First-principles data

Crystal	Space group	System	Functional	Remark	Result	measured
PtTe2	-	sheet, +2.25% uniaxial strain along a shortest lattice vector, other dimensions held	PET-MAD-S 1.6 (machine-learned potential)	-	strain-induced change in total energy 3.764 meV atom⁻¹; uniaxial stress (tension positive) 1.153 N/m	-
trigonal magnesium cadmium zinc selenide (MgCdZnSe3)	P3m1, trigonal	-	MACE-MPA-0+D3(BJ) (machine-learned potential)	-	lowest optical-branch frequency at the BZ center (negative for an imaginary mode) 30.41 1/cm	-
HgZnS2	P3m1	-	r2SCAN+D3(BJ)	-	calculated E_gap 0.93 eV	-
MgGeO3	R-3	on the lattice of MgSiO3	DFT (LDA)	-	low-frequency dielectric constant 8.4	unstrained MgGeO3 (Pbca): static permittivity = 6.8 (polycrystal, microwave dielectric measurement)
molybdenum rhenium sulfide (Mo3ReS8)	-	nanosheet	DFT-r2SCAN	-	electronic density of states near the Fermi level (within about 0.2 eV) 0.282 states/eV per atom	-
rhombohedral intermetallic Os2MgZn4Ga	R-3m, rhombohedral	-	DFT-PBE	-	mean atomic volume 14.6 Å³ per atom	-
rhombohedral Hf4ZrC4O	R3m, rhombohedral	+1.6% uniaxial deformation along [1-100], cell otherwise fixed	MACE-MPA-0 (machine-learned potential)	-	strain-induced change in total energy 4.762 meV atom⁻¹; uniaxial stress σ (positive in tension) 7.426 GPa	-
In3AlP2Sb2	Amm2	-	DFT-r2SCAN	-	GH 29.74 GPa; Hill-averaged Young's modulus 76.14 GPa; Poisson's ratio (Voigt–Reuss–Hill average) 0.280; empirically estimated Vickers hardness 4.491 GPa; polycrystalline longitudinal sound velocity 4.462 km/s	-
monoclinic intermetallic AuInSn3	Cc, monoclinic	under biaxial strain of -0.5% in the (100) plane	DFT-r2SCAN	-	electronic density of states near the Fermi level (within about 0.2 eV) 0.391 states/eV per atom	-
tetragonal Lu2CH2	I-4m2, tetragonal	-	PET-OMAD-S (machine-learned potential)	without LO-TO splitting	ω_max(Γ) 1620 1/cm	-
orthorhombic BaPbHfZrO6	Pmmm, orthorhombic	-	DFT-PBEsol	-	calculated Eg (direct) 3.581 eV	-
Mo3Se5S	-	nanosheet, in-plane εxx = εyy = +1.5%	DFT-HSE06	doubtful	electron affinity (EA) 4.22 eV	-
trigonal Ga2NP	P3m1, trigonal	under biaxial strain of -1.5% in the (0001) plane	PET-OMAD-S (machine-learned potential)	-	strain-induced change in total energy 4.766 meV atom⁻¹; mean in-plane stress σ∥ (positive = tensile) -3.306 GPa	-
Mg2ZnO3	P-3m1	-2% biaxial strain in the (0001) plane	GW (G0W0@PBE)	-	calculated E_gap 5.73 eV	-
2H-Ge	-	-	vdW-DF-cx	-	elastic constant C44 31.02 GPa; Poisson's ratio (Voigt–Reuss–Hill average) 0.233; empirically estimated Vickers hardness 6.051 GPa; polycrystalline longitudinal sound velocity 4.777 km/s; transverse acoustic velocity vT in polycrystalline form 2.817 km/s; ΘD (elastic) 322.7 K	Ge (Fd-3m): microindentation hardness = 800 kgf/mm², or 7.85 GPa (single crystal), longitudinal speed of sound = 5.41 km/s, transverse speed of sound = 3.26 km/s; Ge (diamond cubic, Fd-3m): Poisson's ratio = 0.278 (125 to 375 K); Ge (phase not stated): Debye temperature = 374 K (low-temperature value)
rhombohedral InLiH2F2	R3m, rhombohedral	at p = 4 GPa	HSE06@PBE	-	calculated E_gap 3.22 eV	-